Task: estimate the DFT-PBEsol result for hexagonal La2O2S (P-3m1).
Answer: calculated min. direct gap 3.170 eV

Task: estimate the revTPSS result for MgZnSe2 (P3m1, no. 156) ((0001) in-plane biaxial strain of -1.5%, no out-of-plane cell relaxation).
Answer: calculated min. direct gap 1.962 eV

Measurements on unstrained PbS (rocksalt, Fm-3m) find a smallest direct gap of 0.41 eV (300 K).
Q: What does B3LYP give for galena (lead sulfide) ((001) in-plane biaxial strain of +2.4%)?
A: The calculated min. direct gap is 1.582 eV.

Experiment gives GaN (2H, P63mc) at ambient pressure a band gap of 3.4 eV.
Q: What does GW (G0W0 from PBE) give for gallium nitride (GaN) (under 3 GPa)?
A: The calculated min. direct gap is 3.247 eV.

Task: estimate the HSE06@PBE result for cubic strontium fluoride (Fm-3m, no. 225) (under 3 GPa).
Answer: calculated min. direct gap 9.440 eV

Task: estimate the GLLB-SC result for SrHgO2 (R-3m, no. 166) ((0001) in-plane biaxial strain of -1.5%).
Answer: calculated min. direct gap 5.095 eV

In the lab, unstrained AlP (zincblende, F-43m) shows a smallest direct gap of 3.62 eV (300 K, excitonic gap, photoluminescence).
Q: What does GW (G0W0 from LDA) give for zinc-blende AlP (F-43m) (-2% uniaxial strain along [001])?
A: The calculated min. direct gap is 3.943 eV.

Experiment gives CdS (hexagonal, P63mc) a band gap of 2.42 eV.
Task: estimate the hybrid DFT (HSE06) result for CdS (P63/mmc).
Answer: calculated min. direct gap 1.442 eV

Q: What does PBE0 give for HfNiGe (F-43m, no. 216)?
A: The calculated min. direct gap is 2.356 eV.

Experiment gives BAs (zinc blende, F-43m) a smallest direct gap of 4.12 eV (300 K, spectroscopic ellipsometry).
Q: What does GW (G0W0 from PBE) give for w-boron arsenide?
A: The calculated min. direct gap is 2.949 eV.

Experimentally, ZnO (F-43m) has a band gap of 3.27 eV (zinc blende).
Task: estimate the rSCAN result for zincblende zinc oxide.
Answer: calculated min. direct gap 1.148 eV

Task: estimate the DFT-PBE result for SiGe (P-3m1, no. 164) (+1.2% [0001] uniaxial strain).
Answer: calculated min. direct gap 0.162 eV

Task: estimate the HSE06@PBE result for GaAl2P3 (I-4m2, no. 119) (constrained to the GaAl2As3 lattice).
Answer: calculated min. direct gap 2.352 eV

Task: estimate the GW (G0W0 from PBE) result for InBN2 (P-4m2, no. 115) ((110) in-plane biaxial strain of -0.5%).
Answer: calculated min. direct gap 1.621 eV

Task: estimate the DFT (LDA) result for LiTlSe2 (I-42d, no. 122).
Answer: calculated min. direct gap 0.852 eV

Q: What does DFT-PBEsol give for delafossite copper aluminum oxide (R-3m, no. 166) ((0001) in-plane biaxial strain of -2%)?
A: The calculated min. direct gap is 2.500 eV.

Experimentally, GaP (F-43m) at ambient pressure has a smallest direct gap of 2.78 eV (E0 end point of the alloy series).
Task: estimate the DFT (LDA) result for gallium phosphide (GaP) (under 2 GPa).
Answer: calculated min. direct gap 1.933 eV

Q: What does DFT-PBE give for antifluorite potassium sulfide?
A: The calculated min. direct gap is 2.501 eV.

Task: estimate the DFT-PBEsol result for GaAl2P2As (I-4m2, no. 119).
Answer: calculated min. direct gap 1.608 eV

Task: estimate the GW (G0W0 from PBE) result for Nowotny–Juza lithium zinc phosphide (under 6 GPa).
Answer: calculated min. direct gap 2.884 eV

Task: estimate the DFT-PBEsol result for α-lithium aluminate (R-3m, no. 166) (under 1.5 GPa).
Answer: calculated min. direct gap 6.574 eV

Measurements on unstrained CaSe (NaCl structure, Fm-3m) find a smallest direct gap of 4.9 eV (2 K, at X).
Task: estimate the mBJ result for rock-salt CaSe (Fm-3m) (+1% uniaxial strain along [001]).
Answer: calculated min. direct gap 3.644 eV

Measurements on unstrained ZnS (sphalerite, F-43m) find a band gap of 3.6 eV (at Γ).
Q: What does HSE06@PBE give for zincblende zinc sulfide ((001) in-plane biaxial strain of +2.4%)?
A: The calculated min. direct gap is 3.205 eV.

Q: What does r2SCAN+D3(BJ) give for antifluorite sodium telluride (under 6 GPa)?
A: The calculated min. direct gap is 3.366 eV.